DFT results

PBEsol gives PaMnC2 (space group P4/nmm) an E_f of -0.34 eV per atom.
r2SCAN predicts that CaGeO₆Se (space group P-6c2, no. 188) has a bulk modulus K of 129 GPa.
r2SCAN gives CaNi8F24 (space group R32) (wavelength: 555, thickness: 200) a smallest principal plasma frequency ħω_p of 1.70 eV, a plasma frequency anisotropy ωp,mid/ωp,max along the principal axes of 0.91, an energy width ΔE of the transparent range above the lowest plasmon resonance of 0.00 eV, a reflectance at 555 nm of 4 %, a plasmonic quality factor −ε1/ε2 at 555 nm of 0.00 and a perceptual lightness L* of 35.
r2SCAN's bands fitted to HSE06's (with spin-orbit coupling) predicts that Cs₄InNbP₄ (space group I222, no. 23) (temperature: 900, bands: hse06, carriers: holes, doping: 19) has an Eg used (HSE06+SOC) of 1.57 eV.
r2SCAN predicts that MgNaP (space group P6₃mc, no. 186) has a shear elastic modulus of 33 GPa and a Young's modulus of elasticity of 80 GPa.
perturbation theory (r2SCAN) gives ordered IrHg₀.₅Zn₀.₅In₂ (space group P4₂/m, no. 84) (temperature: 600, bands: hse06, carriers: holes, doping: 19) a high-frequency dielectric constant ε∞ used in the AMSET calculation of 20.5.
r2SCAN+U gives CuF₄Mg (space group C2/m, no. 12) an atomic volume of 11.2 Å³/atom.
HSE06+D3 gives ZB AsIn an atomic volume of 27.3 Å³/atom. Measurements on it find a volume of 27.79 Å³/atom (diffraction).